DFT results

* monoclinic PbSn2HgTe4 [P2/m], indium on the tin site (site 2 of 2), 12.5% In: r2SCAN meta-GGA cell length a 7.803 Å, unit-cell edge length b 4.441 Å, cell parameter along the c axis 7.835 Å, ⟨d⟩ from the doped site to its 6 NNs 3.075 Å, volume change per atom -0.442 %
* GaAl2N2P [P3m1], (11-20) surface, 10.0 Å film: r2SCAN meta-GGA EA 4.05 eV
* monoclinic KAsSe2 [Cc], iodine on the selenium site (site 2 of 4), 1 in 16: B1WC (remark: doubtful) calculated largest energy gap near the Fermi level 1.110 eV
* cubic Cs2NaYCl6 [Fm-3m], neutral chlorine vacancy, 30-atom cell: DFT (PBEsol) total magnetic moment per cell 1 μ_B, maximum spin magnetic moment on a single atom 0.120 μ_B
* 1T-SiTe2 [P-3m1]: MN12-L near-Fermi-level density of states (DOS, window half-width ≈ 0.4 eV) 0.330 states/eV per atom
* monoclinic InGa3Al2P6 [C2], (1 0 0) slab, 17.6 Å film: MACE-MPA-0 (machine-learned potential) E_surf 0.73 J/m^2
* Sc6RuP2 [P-62m], (10-10) surface, 12.4 Å film: HSEsol+SOC work function φ 2.79 eV
* cubic TiW3 [Fm-3m], neutral titanium on the tungsten site (next to 8 W), 32-atom cell, W-rich: r2SCAN meta-GGA E_form 0.91 eV
* Mn5FeCo4 [P4/mmm]: r2SCAN meta-GGA (remark: doubtful) calculated bandgap 0.00 eV
* monoclinic Ca3PdCu [P21/m], (0 1 0) slab, 6.3 Å film: GAM near-Fermi-level density of states (DOS, window half-width ≈ 0.2 eV) 0.648 states/eV per atom
* monoclinic K2NaInI4 [P2/m], bromine on the iodine site (next to 1 In, 3 K and 2 Na), 12.5% Br: WC calculated largest energy gap near the Fermi level 2.595 eV, calculated electronic gap between occupied and empty levels 2.595 eV
* rhombohedral Pt4Au3 [R-3m], palladium on the platinum site (site 1 of 2), 6.25% Pd: DFT-LDA near-Fermi-level density of states (DOS, window half-width ≈ 0.4 eV) 0.992 states/eV per atom
* tetragonal SrCu3O4 [P4/mmm], neutral strontium self-interstitial, 32-atom cell: HSE06 hybrid DFT total magnetic moment per cell 9.992 μ_B, maximum spin magnetic moment on a single atom 0.734 μ_B
* monoclinic Mg2Zn6S2Te5I [Cm], far pair: r2SCAN meta-GGA (remark: doubtful) energy of the pair relative to the two isolated defects -0.820 eV
* tetragonal LaRhAsF [P4/nmm], (1 0 1) slab, 3.6 Å film: DFT (PBEsol) ionization potential (IP) 3.54 eV
* CsAgC2 [P42/mmc], As substituting for C, 1 in 16: PET-OMat-S (machine-learned potential) substitutional energy 1.47 eV
* TaCrAlC [P-6m2], (11-20) surface, 7.4 Å film: r2SCAN meta-GGA E_surf 2.59 J/m^2
* hexagonal MgRh6SiAs3 [P-6m2], neutral silicon on the arsenic site, 33-atom cell, from the pure elements: r2SCAN meta-GGA E_form -0.60 eV
* monoclinic V2Sn2S5Se3 [Pm], chlorine on the selenium site (site 2 of 3), 1 in 6: rVV10 (remark: doubtful: the cells may differ in a second way, such as a distortion that only some of them made, so their differences needn't come from the stated change) near-Fermi-level density of states (DOS, window half-width ≈ 0.4 eV) 0.485 states/eV per atom, electron spin polarization in an energy window around E_F 55.16 %
* hexagonal Zr3O [P6322]: MACE-MPA-0 (machine-learned potential) volume per atom 18.3 Å3/atom [measured: Zr3O (R-3c): volume = 17.83 Å³/atom (diffraction)]
* rhombohedral SrIrZnSn [R3m], (11-20) slab, 8.8 Å film: DFT (PBEsol) E_surf 1.01 J/m^2
* scheelite-type BaWO4 [I41/a], Ru substituting for W, 10% Ru: r2SCAN meta-GGA total magnetic moment per cell 2 μ_B, maximum spin magnetic moment on a single atom 0.926 μ_B
* Mg3Y3PdCuAl [P3], neutral Y vacancy, 27-atom cell: optB88-vdW near-Fermi-level density of states (DOS, window half-width ≈ 0.4 eV) 0.729 states/eV per atom
* cubic NbCo4Cu [F-43m], neutral cobalt on the niobium site, 24-atom cell, from the pure elements: DFT (PBEsol) E_form 2.62 eV
* tetragonal CaMg2Cu4 [I4/mmm], (1 0 0) slab, 6.6 Å film: r²SCAN+rVV10 (remark: doubtful) near-Fermi-level density of states (DOS, window half-width ≈ 0.2 eV) 0.480 states/eV per atom
* monoclinic InAl3P3As [C2], neutral indium vacancy, 48-atom cell, from the pure elements: DFT-LDA (remark: doubtful: it includes the strain energy of another functional's geometry) E_form 3.41 eV
* rhombohedral Ba3Be3As2PH3 [R3]: revTPSS electron effective mass 0.92 m0
* Ta3Te2 [I4/mmm]: rMS-RPBEl near-Fermi-level density of states (DOS, window half-width ≈ 0.4 eV) 0.562 states/eV per atom
* monoclinic Cd4ZnSeTe4 [Cm], (0 1 0) slab, 4.5 Å film: HSE06 hybrid DFT EA 3.15 eV
* BaSrZnP2 [Cmc21]: PET-MAD-S 1.6 (machine-learned potential) K_0 47 GPa
* trigonal LiTl2TiCl6 [P-3m1]: HSE06 hybrid DFT maximum spin magnetic moment on a single atom 0.861 μ_B
* rhombohedral ZrTa2Ir2Ga2 [R-3m], (10-11) slab, 11.1 Å film: HISS calculated bandgap 0.00 eV